Calculated properties

Crystal & Space group & Case & Method & Remark & Result & experiment \\
\hline
TaK3O8 & I-42m & neutral oxygen monovacancy (5-fold site), 24-atom cell, chemical potentials of the pure elements & DFT (PBEsol) & - & ΔE_f 0.07 eV & - \\
cuprous sulfate & Fddd & nanosheet, N = 3 layers & PET-OMat-S+D3(BJ) (machine-learned potential) & - & cleavage energy 0.61 J/m2 & - \\
ordered YAl1.5In0.5N3 & C2/m & - & DFT (PBEsol) & - & cell volume per atom 11.0 Å³/atom & - \\
Si9Ge3N16 & P1 & - & MACE-MPA-0 (machine-learned potential) & - & G_VRH 118.0 GPa; VRH Young's modulus 296.5 GPa; ν_H 0.256 & - \\
CaF2 & Fm-3m & neutral F vacancy, 48-atom cell & DFT-LDA & doubtful & total spin moment per cell 0.000 μ_B; largest atomic spin magnetic moment 0.000 μ_B & - \\
cubic diamond (carbon) & - & neutral lattice vacancy, 54-site supercell & DFT (r2SCAN) & - & calculated largest eigenvalue gap in the neighborhood of the Fermi level 2.205 eV; calculated energy of the lowest unoccupied state relative to the highest occupied state 0.000 eV & undoped C (diamond, Fd-3m): band gap 5.5 eV \\
Ga2Al2N3P & Pmm2 & neutral Al-on-Ga antisite (next to 4 N), 32-atom cell, from the pure elements & DFT-LDA & - & ΔE_f -1.75 eV & - \\
Mg2Au3(0001) slab & P-3m1 & t_film = 11.2 Å & CHGNet 0.3.0 (machine-learned potential) & - & surface formation energy 0.14 J/m2 & - \\